{"formula": "ordered W₀.₅Mo₀.₅S₀.₅Te₁.₅", "sg": "P3m1, No. 156", "case": "+2% (0001) biaxial strain, out-of-plane dimension fixed", "xc": "rev-vdW-DF2", "remark": "doubtful: the k-mesh, or the interpolation on it, may be too coarse; without LO-TO splitting", "highest zone-center phonon frequency [cm-1]": 374}
{"formula": "TiGe", "sg": "F4̄3m, No. 216", "xc": "r2SCAN", "remark": "without LO-TO splitting", "highest zone-center phonon frequency [cm-1]": 260}
{"formula": "InAlCO", "sg": "P6₃mc, No. 186", "xc": "MACE-MPA-0 (machine-learned potential)", "remark": "without LO-TO splitting", "highest zone-center phonon frequency [cm-1]": 661}
{"formula": "wurtzite CdTe", "sg": "P6₃mc, No. 186", "xc": "TPSS", "remark": "without LO-TO splitting", "highest zone-center phonon frequency [cm-1]": 134, "experiment": "CdTe (F-43m): highest zone-centre phonon = 141 cm⁻¹ (Raman scattering)"}